| formula | symmetry | system | functional | remark | result | experimental value |
|---|---|---|---|---|---|---|
| trigonal CaZn2P2 | P-3m1 | - | PBE | - | theoretical min. direct gap 1.099 eV | - |
| α-platinic oxide | P-3m1 | - | HSE06 | - | theoretical min. direct gap 3.539 eV | - |
| In2GaBAs4 | I-4 | +2% biaxial strain in the (100) plane, other dimensions held | HSE06@PBE | - | theoretical min. direct gap 0.772 eV | - |
| WMo3O12 | - | sheet, +2% biaxial strain in its plane | GLLB-SC | - | theoretical min. direct gap 4.299 eV | - |
| rhombohedral bismuth iron oxide | R3c | at 5 GPa | PBE0 | - | theoretical min. direct gap 4.094 eV; maximum spin magnetic moment on a single atom 4.120 Bohr magnetons | BiFeO3 (rhombohedrally distorted perovskite, R3c) at ambient pressure: ordered moment = 4.11 μB (single crystal, for Fe) |
| tetragonal KLaSn2O6 | P4/mmm | - | HSE06 | - | theoretical min. direct gap 3.746 eV | - |
| trigonal ordered Mg0.25Zn0.75O | P3m1 | ε_biax = +0.5% in the (0001) plane | optB88-vdW | - | theoretical min. direct gap 1.181 eV | Mg0.25Zn0.75O (alloy, wurtzite, P63mc): band gap = 3.8 eV (film, 300 K, optical absorption) |
| KTaO3 | Pm-3m | - | PBE0 | - | theoretical min. direct gap 4.898 eV | smallest direct gap = 4.35 eV (single crystal, spectroscopic ellipsometry) |
| orthorhombic ordered W0.5Mo0.5O3 | Imma | uniaxially strained by +3.6% along [001] | HSE06@PBE | - | theoretical min. direct gap 1.814 eV | - |
| cubic LiI (lithium iodide) | Fm-3m | - | GW (G0W0@PBE) | - | theoretical min. direct gap 6.299 eV | band gap = 6.1 eV (NaCl structure) |
| monoclinic Al3PAsSb | Cm | +4.5% (001) biaxial strain, out-of-plane dimension fixed | PBEsol | - | theoretical min. direct gap 1.034 eV | - |
| Sn2BrI3 | P3m1 | - | HSE06@PBE | - | theoretical min. direct gap 2.277 eV | - |
| rhombohedral Pb2Hg6SeSTe6 | R3m | - | PBEsol | - | theoretical min. direct gap 0.586 eV | - |
| tetragonal ordered Hf0.5Zr0.5O2 | I41/a | uniaxially strained by +1.5% along [001] | GLLB-SC | - | theoretical min. direct gap 7.541 eV | - |
| hexagonal diyttrium dioxide sulfide | - | - | LAK | - | theoretical min. direct gap 4.146 eV | - |
| orthorhombic ordered PbS0.75Se0.25 | Imm2 | - | rev-vdW-DF2 | - | theoretical min. direct gap 0.970 eV | - |
| rhombohedral SrHfO3 (strontium hafnium oxide) | R3m | constrained to the SrTiO3 lattice | LAK | doubtful | theoretical min. direct gap 4.983 eV | SrHfO3 (Pnma): band gap = 6.1 eV (film, spectroscopic ellipsometry) |
| Sr3HfF10 | Pmmm | - | HSE06@PBE | - | theoretical min. direct gap 7.691 eV | - |
| HfSSe | - | nanosheet | PBE | - | theoretical min. direct gap 0.798 eV | - |
| cubic caesium hexafluoroaluminate | - | - | LDA | - | theoretical min. direct gap 6.313 eV | - |
| KNbO3 | Pm-3m | +2.25% biaxial strain in the (001) plane | HSE06 | - | theoretical min. direct gap 3.206 eV | - |
| tetragonal ordered PbS0.5Te0.5 | P4/mmm | - | PBEsol | doubtful: the gap is so narrow that the bands may be crossed or inverted | theoretical min. direct gap 0.078 eV | - |
| SnSi4C5 | I-4m2 | - | GFN1-xTB (tight binding) | - | theoretical min. direct gap 2.150 eV | - |
| Mg2Si | Fm-3m | - | HSE06@PBE | - | theoretical min. direct gap 2.591 eV | smallest direct gap = 2.27 eV (antifluorite, E0 transition at k = 0, tentative assignment, electroreflectance) |
| α-quartz germanium(IV) oxide | - | +3% (0001) biaxial strain, out-of-plane dimension fixed | HSE06@PBE | - | theoretical min. direct gap 5.299 eV | unstrained GeO2 (hexagonal, quartz type, P3121): band gap = 6.6 eV |
| monoclinic Ga7BN8 | Pm | - | HSE06@PBE | - | theoretical min. direct gap 3.563 eV | - |
| ZnO (zinc monoxide) | - | -2.4% (0001) biaxial strain, out-of-plane dimension fixed | HSE06@PBE | - | theoretical min. direct gap 2.672 eV | unstrained ZnO (wurtzite, P63mc): band gap = 3.37 eV (bulk) |
| ScZnInO4 | R3m | - | LDA | - | theoretical min. direct gap 1.714 eV | - |
| tetragonal ordered In0.5Ga0.5N | P-4m2 | - | GW (G0W0@PBEsol) | - | theoretical min. direct gap 0.754 eV | In0.5Ga0.5N (alloy, wurtzite, P63mc): band gap = 1.75 eV (film, 295 K, optical absorption) |
| rhombohedral SnGeSeTe | R3m | - | PBE | - | theoretical min. direct gap 0.426 eV | - |
| Li6S2ClI | P4/mmm | - | r2SCAN | - | theoretical min. direct gap 4.245 eV | - |
| orthorhombic ZnS2O5 | Pbcn | - | HSE06 | - | theoretical min. direct gap 4.980 eV | - |